First-principles data

At the vdW-DF2 level, Sc<sub>3</sub>VO<sub>4</sub>Br<sub>4</sub> (Fmm2, No. 42) shows a magnetization M of 0.2 μB per atom. At the PET-OMat-S (machine-learned potential) level, NbIrCo (P6<sub>3</sub>/mmc, No. 194) (uniaxially strained by +2.4% along [11-20]) shows an average volume per atom of 14 Å3/atom. At the r2SCAN level, ScGe<sub>2</sub> (scandium digermanide) (Cmcm, No. 63) ((001) biaxial strain, ε = -1%) shows a near-Fermi-level density of states (DOS, window half-width ≈ 0.2 eV) of 0.367 states/eV per atom, a ΔE vs. the undeformed cell of 1.852 meV per atom and an avg. in-plane stress (+ = tension) of -1.661 GPa. According to r2SCAN, TaMoAuPt (Pmmm, No. 47) (remark: without LO-TO splitting) has an ω<sub>max</sub>(Γ) of 200 1/cm. According to HSE06, MgHg<sub>3</sub>RhNi (C2/m, No. 12) has an average volume per atom of 20 Å3/atom. According to rSCAN, Al<sub>2</sub>In<sub>2</sub>P<sub>3</sub>Sb (Pmm2, No. 25) has a calculated electronic band gap of 1.2 eV. According to r2SCAN, ScNbO4 (C2/m) has a mean distance d<sub>avg</sub> of the 6 nearest atoms from the Sc site of 2.114 angstrom. At the r2SCAN level, K4Pt2SeS3 (C2) shows an average volume per atom of 25 Å3/atom. At the PET-OMat-S (machine-learned potential) level, MoSi2-type Ti<sub>2</sub>Pd (I4/mmm, No. 139) ((100) biaxial strain, ε = -1.5%) (remark: without LO-TO splitting) shows an ω<sub>max</sub>(Γ) of 317 1/cm. At the HISS level, Ti<sub>3</sub>W<sub>3</sub>Ge<sub>2</sub>Si (P-62m, No. 189) shows an average volume per atom of 15 Å3/atom. According to PBEsol, BaMgCu<sub>2</sub>Al<sub>2</sub> (P-3m1, No. 164) has a near-Fermi-level density of states (DOS, window half-width ≈ 0.2 eV) of 0.506 states/eV per atom, a Voigt–Reuss–Hill shear modulus of 30.70 GPa, a modulus of elasticity (Hill average) of 77.74 GPa, a single-crystal elastic constant C11 of 116.7 GPa, a single-crystal elastic constant C12 of 43.32 GPa and a single-crystal elastic constant C13 of 22.51 GPa. At the SevenNet-0 (machine-learned potential) level, Sc<sub>2</sub>PbHfO<sub>6</sub> (R3, No. 146) (remark: without LO-TO splitting) shows an ω<sub>max</sub>(Γ) of 620 1/cm. At the LDA level, KRuF6 (R-3) (remark: doubtful: it includes the strain energy of another functional's geometry) shows an E<sub>f</sub> of -2.3 eV atom⁻¹. At the PBEsol level, Cd3HgTe4 (R3m) (+1.5% uniaxial strain along [1-100]) (remark: doubtful: differences from other cells or methods may come from unequal k-meshes, smearings or other settings) shows a frequency of the lowest Γ-point optical mode (negative values denote imaginary frequencies) of 19.92 1/cm. According to r2SCAN, Cu4As (I4/m) (-2.4% uniaxial strain along [110]) has a lattice constant c of 3.733 angstrom, a ρ of 8.773 g/cm3, a mean distance to the closest neighbouring atom of 2.514 angstrom, a minimum distance from As to its nearest neighbors of 2.513 angstrom, a first-shell As bond distance (max.) of 2.671 angstrom and an average lateral strain of 1.038 %. According to PET-OMAD-S (machine-learned potential), Li<sub>6</sub>AsSb (P-6m2, No. 187) has a single-crystal elastic constant C44 of 16.25 GPa, a Poisson's ratio ν<sub>H</sub> in the Hill approximation of 0.178, a speed of sound (longitudinal, polycrystalline) of 4.786 km s⁻¹, a polycrystalline shear wave velocity of 2.997 km s⁻¹ and a θ<sub>D</sub> from the mean sound velocity of 378.3 K. At the r2SCAN level, BaZnSi<sub>3</sub> (I-4m2, No. 119) shows a phonon resistivity ρ<sub>ph</sub> perpendicular to c at T = 300 K of 32.61 uOhm cm, a c-axis electron-phonon resistivity at 300 K of 514.5 uOhm cm, an electron-phonon mass enhancement parameter λ of 0.949 and a mean free path of electrons at 300 K of 4.332 nm. According to PBEsol, HfNb3CN3 (Pm-3m) has an average volume per atom of 11 Å3/atom. According to PBEsol, TiIrAgCu (F-43m, No. 216) has an E<sub>f</sub> of -0.2 eV atom⁻¹. At the PET-OMAD-S (machine-learned potential) level, VRhZn (P4/nmm, No. 129) ((001) biaxial strain, ε = -1%) shows a frequency of the lowest Γ-point optical mode (negative values denote imaginary frequencies) of 101.3 1/cm. At the HISS level, NbCu (P4/mmm, No. 123) shows a calculated electronic band gap of 0.0 eV. According to LAK, Cu<sub>2</sub>Sb (dicopper antimonide) (Fm-3m, No. 225) has an average volume per atom of 19 Å3/atom. Measurements on Cu2Sb (P4/nmm) find a volume of 16.28 Å³/atom (diffraction). At the LDA (VWN) level, MgZrP<sub>2</sub> (R-3m, No. 166) shows a near-Fermi-level density of states (DOS, window half-width ≈ 0.2 eV) of 0.194 states/eV per atom and an average Fermi velocity of 6.107 10⁵ m/s. According to r2SCANh, PbSn<sub>4</sub>SeTe<sub>4</sub> (I4mm, No. 107) (remark: doubtful) has a calculated direct gap E<sub>g</sub>,dir of 0.629 eV. At the PBEsol level, Al<sub>2</sub>GaB<sub>2</sub>P<sub>5</sub> (Cm, No. 8) shows a frequency of the lowest Γ-point optical mode (negative values denote imaginary frequencies) of 97.31 1/cm. According to r2SCAN+SOC, MgYZn<sub>2</sub>In (I-4m2, No. 119) has an average volume per atom of 21 Å3/atom. According to PET-OMAD-S (machine-learned potential), B<sub>2</sub>AsP (Cm, No. 8) has a Voigt–Reuss–Hill shear modulus of 119.7 GPa, a modulus of elasticity (Hill average) of 284.2 GPa, a maximum phonon frequency at Γ (simulation cell) of 752.4 1/cm, a formation energy referenced to the P63mc phases of BP and BAs of 14.74 meV per atom, a Poisson's ratio ν<sub>H</sub> in the Hill approximation of 0.187 and an empirical-model Hv of 18.08 GPa. At the optB86b-vdW level, Hf<sub>4</sub>ZnC<sub>2</sub>P (P-6m2, No. 187) shows an E<sub>f</sub> of -0.9 eV atom⁻¹. At the r2SCAN level, YNi2B2C (I4/mmm) shows a ρ(300 K) of 36 uOhm cm. Measurements on it find a resistivity of 50 μΩ cm (polycrystal, 300 K, four-probe). According to DD-RSH-CAM, ScGaN2 (R-3m) (+1% uniaxial strain along [0001]) has a calculated electronic band gap of 2.8 eV. At the BEEF-vdW level, Pb<sub>3</sub>SeTe<sub>2</sub> (Immm, No. 71) ((001) biaxial strain, ε = -1%) shows a ΔE vs. the undeformed cell of 1.685 meV per atom and an avg. in-plane stress (+ = tension) of -0.782 GPa. According to mTASK, MgTiTeO<sub>6</sub> (P312, No. 149) has a calculated electronic band gap of 3.8 eV.